Simulation summary

[DFT-PBE] Eu₅Ge₃ (europium germanide) [I4/mcm]: largest atomic moment = 6.79 μB, magnetisation = 1.77 T, size of the spin polarisation at Fermi level = 91 %, lead of parallel spins over the best other order = 12 meV per magnetic atom
[DFT (r2SCAN)] MnTaAsO₂ [Cmcm]: largest atomic moment = 3.72 μB, magnetisation = 0.00 T, size of the spin polarisation at Fermi level = 0.0 %, lead of parallel spins over the best other order = -516 meV per magnetic atom
[r2SCAN+rVV10] CsCoCrSe₃ (cesium cobalt chromium selenide) [Cmcm]: largest atomic moment = 3.03 μB, magnetisation = 0.00 T, size of the spin polarisation at Fermi level = 0.0 %, lead of parallel spins over the best other order = -73.3 meV per magnetic atom
[r2SCAN+rVV10] AgCoF₆ (silver cobalt fluoride) [P1̄]: largest atomic moment = 2.86 μB, magnetisation = 0.00 T, lead of parallel spins over the best other order = -6 meV per magnetic atom
[DFT-PBEsol] NaOsO₃ (sodium osmium oxide) [P2₁/m] (remark: the magnetic order is undecided): largest atomic moment = 0.17 μB, magnetisation = 0.00 T, size of the spin polarisation at Fermi level = 0.0 %, lead of parallel spins over the best other order = 0.0 meV per magnetic atom [experimental value: NaOsO3 (perovskite, Pnma): ordered moment 1 μB (for Os)]
[r2SCAN+U] FeOsO4 [I41md]: largest atomic moment = 3.90 μB, magnetisation = 0.00 T, lead of parallel spins over the best other order = -109.9 meV per magnetic atom
[r2SCAN+U] Cr₂F₅ (chromium fluoride) [Cmmm]: largest atomic moment = 2.89 μB, magnetisation = 0.00 T, lead of parallel spins over the best other order = -86 meV per magnetic atom [experimental value: Cr2F5 (C2/c): ordered moment 2.66 μB (for Cr, 2 K, neutron powder diffraction)]
[DFT-PBE] Co₃Cr₅O₁₂ (cobalt chromium oxide) [R3]: largest atomic moment = 2.27 μB